Calculated properties

Compound  Space group  System  Functional  Remark  Result  lab value
NbO5Ta  Pm  point defect N_O (next to 2 Ta), 1 in 20  r2SCAN meta-GGA  -  lattice constant a 3.841 Å; lattice constant b 3.856 Å; lattice constant c 6.858 Å; mean distance from the doped site to its 2 nearest neighbours 1.989 Å; change in volume per atom 0.138 %  -
FeMnNi(11-20)  P3m1  4.9 Å film  DFT (PBEsol)  doubtful  surface energy 3.2 J/m²  -
Ga3In3SSe2Te3  -  2D sheet  DFT (PBE)  doubtful  ionization potential 4.7 eV  -
arsenopyrite (iron arsenide sulfide)  -  -  PET-OMat-S (machine-learned potential)  -  volume 14 Å³ per atom  volume 14.62 Å³/atom (diffraction)
InPS4  C2  point defect As_P, under +0.75% of biaxial strain in the (100) plane, 1 in 5  DFT (PBEsol)  -  lattice constant a 8.030 Å; lattice constant b 9.020 Å; lattice constant c 5.661 Å; mean distance from the doped site to its 4 nearest neighbours 2.185 Å; change in volume per atom 0.560 %  -
corundum-type diindium trioxide(0001)  R-3c  4.9 Å film  DFT (PBE)  -  calculated smallest direct gap 1.193 eV  bulk In2O3 (cubic bixbyite, Ia-3): optical gap 3.75 eV
GeSi4  Cm  neutral Ge vacancy (site 2 of 2), 30-atom cell, Si-rich  PET-MAD-S 1.6 (machine-learned potential)  -  defect formation energy 4.0 eV  -
dithallium oxide  -  neutral point defect V_O in a sheet, 36-atom cell  r2SCAN+D3(BJ)-ATM  -  net spin moment of the cell 0.000 μB; largest spin moment on one atom 0.000 μB  -
4H-germanium  -  point defect Al_Ge (site 1 of 2), 1 in 32  DFT (PBEsol)  -  substitution energy 0.3 eV  -
O2RbSc(11-20)  P6_3/mmc  8.2 Å film  r2SCAN meta-GGA  -  ionization potential 3.0 eV  -
AlPd4Zn(100)  Pmn2_1  4.1 Å film  DFT (PBEsol)  -  mean distance to the nearest neighbour 2.516 Å; distance between the film's outermost nuclei 2.524 Å; shortest distance between two atoms 2.417 Å  -
Ge3N2P6Sn3  P-6  -  DFT (PBE)  -  mean electron mass 0.16 electron masses  -
bcc Fe  Im-3m  (111) surface, 4.1 Å film  DFT (PBEsol)  -  net moment 2.7 μB per atom  -
Bi2CaMg2  P-3m1  -  r2SCAN meta-GGA  doubtful: it includes the strain energy of another functional's geometry  energy of formation -0.7 eV per atom  -
fcc elemental magnesium(311)  -  8.1 Å film  PBEsol+D3(BJ)  -  work function 3.7 eV  Mg (phase not stated): work function 3.66 eV (polycrystal, not well substantiated, photoelectric)
In6Ga2Se5S3  Pm  -  PBE+D3(BJ)  -  lattice constant a 6.755 Å; lattice constant b 3.891 Å; lattice constant c 16.40 Å; β of the conventional cell 90.61 °  -
Ir2NbO8V  Pmmm  point defect N_O (next to 1 Ir and 2 Nb), 1 in 16  DFT (PBEsol)  -  lattice constant a 3.071 Å; lattice constant b 6.446 Å; lattice constant c 6.472 Å; mean distance from the doped site to its 3 nearest neighbours 1.941 Å; change in volume per atom 0.088 %  -
LiPd  -  film with its surfaces parallel to the (11-20) planes, about 10 Å thick  DFT (PBEsol)  doubtful  density of states within about 0.2 eV of the Fermi level 0.396 states/eV per atom  -
LiAlO2  P41212  (001) surface, 7.9 Å film  DFT (PBE)  -  mean distance to the nearest neighbour 1.768 Å; distance between the film's outermost nuclei 6.447 Å; shortest distance between two atoms 1.676 Å  -
Co2Mo  Fd-3m  -  MACE-MPA-0 (machine-learned potential)  -  volume 12 Å³ per atom  -
SnGeSiN4  Pm  -  DFT (PBE)  -  lattice constant a 8.203 Å; lattice constant b 3.147 Å; lattice constant c 8.266 Å  -
As3GaIn2  Cc  -  DFT (PBEsol)  -  mean distance from In to its 4 nearest neighbours 2.632 Å  -
Li2TaNbO6  R3  -  HSE06@PBE  -  calculated band gap 5.4 eV  -
alpha-cristobalite SiO2  P41212  (100) surface, 7.5 Å film  non-SCC DFTB (tight binding)  -  surface energy 0.6 J/m²  SiO2 (phase not stated): mean surface energy 0.2577 J/m² (powder, filler surface in air, sum of dispersion and polar components, gravimetric wetting measurement)